{"formula": "tetragonal Co3Pt2Cu3", "sg": "P4mm, no. 99", "case": "under +3.6% shear between [001] and [110]", "xc": "GGA-PBEsol", "average nearest-neighbor distance [Å]": 2.495, "shortest Co nearest-neighbour distance [Å]": 2.421, "longest center-to-vertex distance in the Co coordination polyhedron [Å]": 2.719}
{"formula": "orthorhombic ordered Mg0.25Cd0.5Hg0.25Se", "sg": "Pmm2, no. 25", "xc": "GGA-PBE", "longest center-to-vertex distance in the Hg coordination polyhedron [Å]": 2.712}
{"formula": "rhombohedral ordered Ga0.5Al0.5N", "sg": "R3m, no. 160", "case": "(0001) biaxial strain, ε∥ = +3%, ε⊥ = 0", "xc": "DFT-LDA", "remark": "without LO-TO splitting", "highest Γ-point phonon frequency [cm^-1]": 688}
{"formula": "orthorhombic antimony selenoiodide (SbSeI)", "sg": "Pnma, no. 62", "case": "-0.5% [100] uniaxial strain", "xc": "PET-OMAD-S+D3(BJ) (machine-learned potential)", "V/N [Å^3/atom]": 28, "measured": "unstrained SbSeI (Pnma): volume 31.15 Å³/atom (diffraction)"}
{"formula": "orthorhombic YAl2GaN4", "sg": "Cmmm, no. 65", "xc": "GGA-PBE", "longest center-to-vertex distance in the N coordination polyhedron [Å]": 2.281}
{"formula": "monoclinic GaAl2B3N6", "sg": "Cm, no. 8", "xc": "PBE+D3(BJ)", "shortest B nearest-neighbour distance [Å]": 1.448, "longest center-to-vertex distance in the B coordination polyhedron [Å]": 1.562}
{"formula": "cubic CeOS", "sg": "F-43m, no. 216", "xc": "DFT-LDA", "remark": "without LO-TO splitting", "highest Γ-point phonon frequency [cm^-1]": 334}
{"formula": "wurtzite zinc(II) selenide", "sg": "P63mc, no. 186", "xc": "PBE+D3(BJ)", "V/N [Å^3/atom]": 23, "measured": "volume 22.39 Å³/atom (diffraction)"}